When orthorhombic CaS3 [Aea2] is calculated with PBEsol, the hole effective mass (harmonic mean over directions) is 0.607 mₑ. When SiO2 (P3121) is measured, the volume is 12.56 Å³/atom (diffraction). When fluorite-type SiO2 is calculated with LDA, the cell volume per atom is 7.7 Å^3/atom. We ran PBEsol on monoclinic Ga2Ge2O7 [C2/m] and found that its cell volume per atom is 11.4 Å^3/atom. We ran r2SCAN on monoclinic PbSi5 [C2/m] (+1.2% biaxial strain in the (001) plane) and found that its strain energy is 3.568 meV/atom and its average in-plane stress (σxx + σyy)/2 (tensile > 0) is 2.048 GPa. As measured, Mn3Ge (D0_22, I4/mmm) has a saturation moment per atom of 0.23 μB (298 K, composition Mn3.4Ge). When hexagonal Mn3Ge [P63/mmc] is calculated with PBEsol, the total magnetic moment per atom is 1.10 μ_B/atom. When tetragonal Rb2CaMgAs2 [P-4m2] is calculated with r2SCAN, the formation energy is -0.92 eV/atom. When orthorhombic Ti2VMoN2 [Imm2] (-3% uniaxial strain along [001]) is calculated with r2SCAN, the longest center-to-vertex distance in the Ti coordination polyhedron is 2.139 angstrom and the mean transverse strain ε_trans is 0.818 %. We ran r2SCAN on tetragonal TaIrRhZn [I-4m2] (+1.5% uniaxial strain along [001]) (remark: without LO-TO splitting) and found that its ω_max(Γ) is 203 cm⁻¹. We ran LDA on trigonal MgCd2S3 [P-3m1] (-1.5% biaxial strain in the (0001) plane) and found that its cell volume per atom is 18.2 Å^3/atom. When rhombohedral KLa2FeO6 [R-3] is calculated with HSE06 (remark: without LO-TO splitting), the ω_max(Γ) is 652 cm⁻¹. We ran r2SCAN on tetragonal ordered Mg0.5Zn0.5SnAs2 [I-4] and found that its electron band mass is 0.05 mₑ. We ran r2SCAN on triclinic Na2La4Ta2S11O [P1] (at 6 GPa) and found that its lowest Γ-point phonon frequency excluding acoustic modes (imaginary reported as negative) is 47.49 cm⁻¹, its one-third of the trace of the high-frequency dielectric tensor is 7.528 and its long-wavelength refractive index n∞ averaged over polarisation directions is 2.744.